formula & space group & system & theory & remark & calculated maximum bandgap in the neighbourhood of the Fermi energy [eV] & calculated E$_{LUMO}$ − E$_{HOMO}$ [eV] & experimental value \\
\hline
wurtzite GaN & P63mc & As substituting for N, 1 in 18 & DFT (PBE) & - & 1.316 & 1.316 & undoped GaN (P63mc): band gap = 3.34 eV \\
In$_2$GaAlO$_6$ (indium gallium aluminum oxide) & P$\bar{6}$m2, #187 & - & HSE06@PBE & - & 3.751 & 3.751 & - \\
SnGeS4 & I-4 & Bi substituting for Ge, 1 in 5 & DFT (PBEsol) & - & 1.198 & 0.178 & - \\
MgZn$_2$S$_3$ (magnesium zinc sulfide) & R3m, #160 & neutral S vacancy defect (Vac$_\text{S}$) (next to 1 Mg and 3 Zn), supercell size: 24 atoms & DFT (PBEsol) & - & 1.290 & 1.290 & - \\
Mg2AsBr & R3m & S substituting for As, 14.3% S-doped & DFT (PBEsol) & - & 0.218 & 0.000 & - \\
SnTiS$_3$Se & P3m1, #156 & neutral O at an interstitial site (O$_\text{i}$), biaxial ε$_∥$ = +1.6% on (0001), 24 atoms/cell & DFT-LDA & doubtful: the cells may differ in a second way, such as a distortion that only some of them made, so their differences needn't come from the stated change & 0.618 & 0.618 & - \\
GaAl3O6 & R3 & - & DFT (PBE) & - & 5.168 & 5.168 & GaAl3O6 (alloy, R-3c): band gap = 7.88 eV (film, XPS energy-loss onset) \\
Hg$_3$S$_2$Se & C2, #5 & - & PBE+D3 & - & 0.872 & 0.872 & - \\